## WC-type MoP
DFT (LDA) results
density of states within about 0.2 eV of the Fermi level: 0.382 states/eV per atom
mean Fermi velocity: 6.339 10⁵ m/s

## hafnium zirconium titanium nitride HfZrTi2N4 in I-4m2, no. 119, bismuth atom occupying a titanium lattice site (site 2 of 2), 1 out of 8
WC results
remark: doubtful: it includes the strain energy of another functional's geometry
substitution energy: 8.12 eV

## Sb2Se2Te in R3m, no. 160
PET-OMat-S+D3(BJ) (machine-learned potential) results
volume: 28.0 Å³/atom
experiment: volume 28.79 Å³/atom (diffraction)

## Ga2TeSe in P3m1, no. 156, 2D form, 3-layer-thick film
MACE-MPA-0+D3(BJ) (machine-learned potential) results
cleavage energy: 0.38 J/m2

## tungsten hafnium oxide WHfO4 in Pmn21, no. 31, (100) face, 7.6 Å thick
DFT-PBE results
work function: 2.90 eV

## sodium silver copper chloride NaAg2Cu3Cl6 in P31m, no. 157
PBE+D4 results
remark: doubtful: it includes the strain energy of another functional's geometry
formation energy: -0.63 eV/atom

## V3BiSb in R-3m
DFT-r2SCAN results
density of states within about 0.4 eV of the Fermi level: 0.820 states/eV per atom
energy of mixing from V3Sb2 and V3Bi2 in the R-3m structure: 27.44 meV/atom

## beta-LiGaO2, (100) face, 8.1 Å thick
SCAN results
electron affinity: 3.59 eV

## Zn4S3Se in P3m1, no. 156, (11-20) face, 9.6 Å thick
DFT-r2SCAN results
mean distance to the nearest neighbour: 2.303 Å
distance between the film's outermost nuclei: 8.334 Å
shortest distance between two atoms: 2.235 Å

## Cu8O2SeS in F-43m, no. 216
DFT-HSE06 results
remark: doubtful: it includes the strain energy of another functional's geometry
energy of mixing from Cu4OS and Cu4OSe in the P-43m structure: 7.228 meV/atom

## indium gallium zinc oxide InGaZnO4 in R3m, no. 160, neutral antisite zinc on the gallium sublattice, 28-site supercell
DFT-PBEsol results
remark: doubtful: the moment doesn't fit the electron count, so bands are partly filled on this k-mesh
net spin moment of the cell: 0.783 μB
largest spin moment on one atom: 0.137 μB

## B3PN2 in Cmc21
DFT-PBEsol results
remark: doubtful: it includes the strain energy of another functional's geometry
formation energy: -0.67 eV/atom